Simulation summary

sodium indium gallium selenide NaInGa4Se8 [#111] by BLYP -> calculated E_gap 0.31 eV
γ-Li3PO4, +3% biaxial strain in the (010) plane by HSE06 hybrid DFT -> calculated E_gap 7.59 eV [experiment: unstrained Li3PO4 (Pnma): optical gap = 8.37 eV (single crystal, 78 K, optical absorption edge at K = 100 cm-1)]
C2H2N4O12 [#14], +1.2% biaxial strain in the (010) plane by HSE06+D3(BJ) -> calculated E_gap 5.98 eV
Ba2LaSbO6 [#225] by HSE06 hybrid DFT -> calculated E_gap 5.90 eV
lithium zirconium cobalt silicide LiZrCoSi [#215] by PBEsol+DMFT -> calculated E_gap 0.00 eV
reidite (ZrSiO4) [I41/a], at 12 GPa by DD-r2SCANH -> calculated E_gap 7.10 eV [experiment: ZrSiO4 (body-centred tetragonal, I41/amd) at ambient pressure: band gap = 6.5 eV (approximate)]
Mg4ZnSSe4 [#1] by HSE06 hybrid DFT -> calculated E_gap 3.51 eV
rubidium tantalum niobium nitride Rb4TaNb3N8 [#81], on the lattice of K4TaNb3N8 by HSE06 hybrid DFT -> calculated E_gap 3.08 eV
Al7Sb5As2 [#160], at 4.5 GPa by HSE06 hybrid DFT -> calculated E_gap 1.26 eV
Mg3Ga2P4 [C2/c], at 6 GPa by evGW0@r2SCAN -> calculated E_gap 1.36 eV
lithium niobium oxide LiNbO3 [#160] by MN15 -> calculated E_gap 6.00 eV [experiment: LiNbO3 (R3c): band gap = 3.88 eV (UV absorption edge)]
barium strontium niobium oxide BaSrNb4O12 [#10], +2.4% biaxial strain in the (100) plane by DFT-LDA -> calculated E_gap 2.33 eV [experiment: unstrained Sr0.5Ba0.5Nb2O6 (tetragonal tungsten bronze, P4bm): band gap = 3.26 eV (ceramic, spectroscopic ellipsometry)]
SeO2 [#26], +2% biaxial strain in the (010) plane, other dimensions held by HSE06+D3 -> calculated E_gap 4.99 eV
Sr-La-Cu-Al compound SrLaCu2Al12 [#139] by r2SCAN meta-GGA -> calculated E_gap 0.00 eV
Cs2InH5 [P4/mmm] by PBEsol+SOC -> calculated E_gap 1.48 eV
barium manganese tantalum oxide Ba2MnTaO6 [#225] by r2SCAN meta-GGA -> calculated E_gap 0.00 eV
BNH2 [P43212], at 0.5 GPa by non-SCC DFTB+LJ (tight binding) -> calculated E_gap 5.91 eV
CaVAsO6 [#149] by LC-ωPBE -> calculated E_gap 8.49 eV
barium silver manganese sulfide BaAg2MnS4 [#23] by HSE06 hybrid DFT -> calculated E_gap 0.00 eV
In2CuGeO5 [#156] by BEEF-vdW -> calculated E_gap 0.00 eV
barium strontium titanium oxide Ba5SrTi4O14 [#38] by DSH -> calculated E_gap 4.45 eV
Ti2PtSiGe [Immm] by HSE06 hybrid DFT -> calculated E_gap 0.00 eV
strontium telluride Sr4Te3 [#166] by r2SCAN meta-GGA -> calculated E_gap 0.00 eV
Ca6SO2I6 [#162] by HSE06+D3(BJ) -> calculated E_gap 3.04 eV
Ru3CuPtNi7 [Pmmm], on the lattice of Fe3CuPtNi7 by r2SCAN meta-GGA -> calculated E_gap 0.00 eV
LiLuCl4 [I41/a], +1.2% biaxial strain in the (100) plane by HSE06 hybrid DFT -> calculated E_gap 6.23 eV
zirconium titanium sulfide Zr2TiS6 [#162], P-31m order with 33% unlike pairs by r2SCAN+rVV10 -> calculated E_gap 0.74 eV
cadmium bismuth chloride Cd2BiCl [#160] by HSEsol -> calculated E_gap 0.00 eV
Mo-Pt-Co compound Mo3Pt3Co2 [#25], +4.5% shear strain between [001] and [100] by BLYP -> calculated E_gap 0.00 eV
Tl2Se [P-3m1] by DFT-LDA -> calculated E_gap 0.00 eV
tantalum niobium nickel silicide TaNbNi2Si2 [#31] by r2SCAN meta-GGA -> calculated E_gap 0.00 eV
In2PSb [#115] by HSEsol -> calculated E_gap 0.00 eV